DFT results

compound, space group, system, measured, functional, remark, result
Mg2Cd4Se3Te3, P3m1, -2.4% uniaxial strain along [11-20], -, revPBE+D3(BJ), -, computed energy band gap 0.50 eV
PbSiGe2, No. 156, -, -, DFT (PBE), -, electronic DOS in a window of about ±0.2 eV centered on the Fermi energy 0.221 states/eV per atom; avg. Fermi velocity v_F 4.312 10⁵ m/s
LaBiGa2O6, P4/mmm, at 3 GPa, -, DFT-LDA, -, computed energy band gap 2.51 eV
OsTaLi2S6, No. 146, -, -, r2SCAN meta-GGA, "doubtful: the k-mesh, or the interpolation on it, may be too coarse", density of states at the Fermi energy 0.733 states/eV per atom
Zn2CoO3, No. 8, -, -, SevenNet-l3i5 (machine-learned potential), -, bulk modulus B_0 118 GPa
CoPt2TiSi4, No. 6, [010] axis strained uniaxially by +1.5%, -, MACE-MPA-0 (machine-learned potential), -, strain-induced change in total energy 0.786 meV per atom; uniaxial stress σ (positive in tension) 1.153 GPa
LiNaSe, No. 216, "biaxially strained by -2.25% in the (001) plane, cell otherwise fixed", -, GLLB-SC, -, computed minimum direct band gap 5.189 eV
niobium phosphide (NbP), No. 109, -, "C44 109 GPa (tetragonal non-centrosymmetric, single crystal, 77 K, ultrasound pulse-echo)", DFT (PBEsol), -, elastic tensor component C44 105.2 GPa; polycrystalline Poisson's ratio ν (Hill average) 0.268; v_L (polycrystal) 7.293 km/s; S-wave velocity of the polycrystalline material 4.106 km/s; Debye temperature derived from elastic moduli 545.1 K
AlInN2, No. 156, biaxially strained by +3% in the (0001) plane, -, PET-OMat-S (machine-learned potential), -, atomic volume 13.8 Å^3/atom
PbH2GeO4, I-42d, at 6 GPa, -, PET-OMAD-S (machine-learned potential), -, atomic volume 10.9 Å^3/atom
LiC, No. 71, biaxially strained by +1.2% in the (001) plane, -, DFT (PBEsol), -, static dielectric constant ε_0 6.3
murashkoite (iron monophosphide), -, biaxially strained by +3% in the (010) plane, "unstrained FeP (Pnma): ordered moment 0.46 μB (for Fe, 4.2 K, Fe I site)", r2SCAN meta-GGA, -, "highest spin moment of any atom 1.416 Bohr magnetons; strain-induced change in total energy 24.34 meV per atom; average in-plane normal stress (+ tensile, − compressive) 10.88 GPa"
rhombohedral sodium niobate, No. 161, -, NaNbO3 (Pbcm): bulk modulus 157.5 GPa (298 K), DFT (PBE), -, bulk modulus B_0 102 GPa
Bi2CoHf6, No. 189, biaxially strained by +3% in the (0001) plane, -, MS2, -, computed energy band gap 0.00 eV
BaS, P63/mmc, +2.4% uniaxial strain along [1-100], -, PET-OMat-S (machine-learned potential), -, strain-induced change in total energy 3.149 meV per atom; uniaxial stress σ (positive in tension) 1.248 GPa
WS2, -, "sheet, +3% biaxial strain in its plane", -, revPBE, -, strain-induced change in total energy 26.88 meV per atom; mean in-plane stress (σ_xx + σ_yy)/2 (negative in compression) 4.566 N/m
MgCdCu2O4, P3m1, -, -, PET-OMat-S (machine-learned potential), -, bulk modulus B_0 111 GPa
CdHg3, No. 194, -, -, revPBE+D3(BJ), doubtful, electronic DOS in a window of about ±0.2 eV centered on the Fermi energy 0.314 states/eV per atom
boron nitride (BN), No. 42, -, "BN (hexagonal, AA' stacking, P63/mmc): highest zone-centre phonon 1366 cm⁻¹ (Raman spectroscopy)", DFT-LDA, without LO-TO splitting, highest Γ-point phonon frequency 1387 cm^-1
hexagonal iron telluride, -, -, volume 17.67 Å³/atom (diffraction), DFT-LDA, -, atomic volume 17.0 Å^3/atom
MoW, No. 47, biaxially strained by -3% in the (100) plane, -, EAM (force field), -, atomic volume 15.3 Å^3/atom
orthorhombic perovskite scandium aluminate, -, biaxially strained by -1.2% in the (001) plane, "unstrained ScAlO3 (Pnma): volume 9.30 Å³/atom (283 K, diffraction)", PET-MAD-S 1.6 (machine-learned potential), -, atomic volume 9.2 Å^3/atom
ZrHfSn2O6, No. 123, -, -, vdW-DF-cx, doubtful, directionally averaged hole effective mass (harmonic mean) 0.383 mₑ
HZO (HfZrO4), No. 65, shear strain of +4.5% between the [100] and [010] directions, -, HSE06@PBE, -, computed minimum direct band gap 5.553 eV
Fe3TbBaO7, No. 35, -, -, PBE+U, -, cell length a 11.30 angstrom; length of lattice vector b 11.96 angstrom; c lattice constant 5.437 angstrom
Ga5AsSb4, Imm2, +1.5% uniaxial strain along [100], "unstrained GaAs0.2Sb0.8 (alloy, F-43m): band gap 0.68 eV (polycrystal, 300 K, optical)", DFT (PBE), doubtful: the gap is so narrow that the bands may be crossed or inverted, computed energy band gap 0.03 eV
L12 Cu3Ag, Pm-3m, +2% biaxial strain in the (001) plane, -, PET-OMat-S (machine-learned potential), without LO-TO splitting, highest Γ-point phonon frequency 216 cm^-1
Ni3Co3Fe2, No. 47, biaxially strained by +3% in the (001) plane, -, DFT (PBE), -, net spin moment 1.54 μB/atom
defect chalcopyrite cadmium gallium selenide, -, "biaxially strained by -1.5% in the (001) plane, cell otherwise fixed", unstrained CdGa2Se4 (I-4): smallest direct gap 2.41 eV (optical absorption), DFT (PBE), -, computed minimum direct band gap 1.361 eV
CrMn2Ni3P3, Amm2, -3% biaxial strain in the (010) plane, -, PET-OMat-S (machine-learned potential), -, "strain-induced change in total energy 16.79 meV per atom; average in-plane normal stress (+ tensile, − compressive) -8.241 GPa"
Mn6PbGeC2, P4/mmm, -, -, DFT (PBE), "doubtful: the average over energy may be far from the value at the Fermi level itself, and can even change the other way", electronic DOS in a window of about ±0.2 eV centered on the Fermi energy 0.818 states/eV per atom; spin polarisation near the Fermi level -43.65 %
Hf3SiO4, Imm2, -, -, DFT (PBE), -, electronic DOS in a window of about ±0.2 eV centered on the Fermi energy 0.462 states/eV per atom